Computed values

alpha-Si3N4, +3.6% shear strain between [0001] and [11-20] by GFN1-xTB (tight binding) → mean electron mass 0.94 electron masses [experimental value: Si3N4 (amorphous): electron mass = 0.5 m_e (film, approximate value)]
C4H12Br4FeP (F-43m), +2% biaxial strain in the (001) plane, other dimensions held by r2SCAN+rVV10 → net moment 0.23 μB per atom
TaNbVO6 (Cm), spins up-up-down by SOGGA → largest spin moment on one atom 2.401 μB, energy relative to the parallel start 5.193 meV per V atom
SnC14Si (R3m) by r2SCAN → density 4.405 g/cm³, mean distance to the nearest neighbour 1.601 Å, lattice constant a 2.645 Å, lattice constant c 58.79 Å, mean distance from the C site to its 4 nearest neighbours 1.666 Å
V3S2Te4 (P3m1), spins ferromagnetic by rev-vdW-DF2 → density of states within about 0.4 eV of the Fermi level 0.804 states/eV per atom, spin polarisation near the Fermi level -8.72 %, largest spin moment on one atom 0.704 μB
YAB (YAl3B4O12) (R32), at 8 GPa by PBEsol → mean electron mass 1.78 electron masses
Pb4SnSTe4 (I4/mmm) by r2SCAN → volume 33.1 Å³ per atom
CdTiSi2O7 (C2) by r2SCAN → volume 11.4 Å³ per atom
MgZn3Se4 (P-4m2) by SCAN+rVV10 → volume 23.2 Å³ per atom
Ta3NbRu4 (I4/mmm), +0.8% uniaxial strain along [110] by rev-vdW-DF2 → density of states within about 0.2 eV of the Fermi level 0.840 states/eV per atom
Bi2S2ICl (P3m1) by HSE06+D3 → theoretical smallest direct gap 1.911 eV
monoclinic BaBiO3 (C2/m), +3% uniaxial strain along [001] by PBEsol → volume 16.5 Å³ per atom [experimental value: unstrained BaBiO3 (C2/m): volume = 16.51 Å³/atom (diffraction)]
SrIrNi (Imma) by HSE06 → density of states within about 0.2 eV of the Fermi level 0.452 states/eV per atom
LaPt2SbAs (P4/nmm) by PBEsol → volume 20.9 Å³ per atom
simple cubic Sn by rSCAN → density of states within about 0.2 eV of the Fermi level 0.554 states/eV per atom
Fe2Mn2Pd3 (R3m) by r2SCAN (remark: not the ground state) → volume 14.2 Å³ per atom